Computed values

We ran GFN1-xTB (tight binding) on Ga2Al3BAs6 (P3m1, no. 156) and found that its volume is 21.0 Å³/atom.
When γ′-TiCo3 (at 8 GPa) is calculated with SevenNet-0 (machine-learned potential), the volume is 11.2 Å³/atom. Experimentally, TiCo3 (Pm-3m) at ambient pressure has a volume of 11.80 Å³/atom (diffraction).
When TaSi5C5Sn (P3, no. 143) is calculated with LDA, the density of states within about 0.4 eV of the Fermi level is 0.235 states/eV per atom.
When ordered BaTi0.5Zr0.5O3 (P4/mmm, no. 123) (-1% uniaxial strain along [100]) is calculated with PBEsol, the electron effective mass is 0.59 m_e.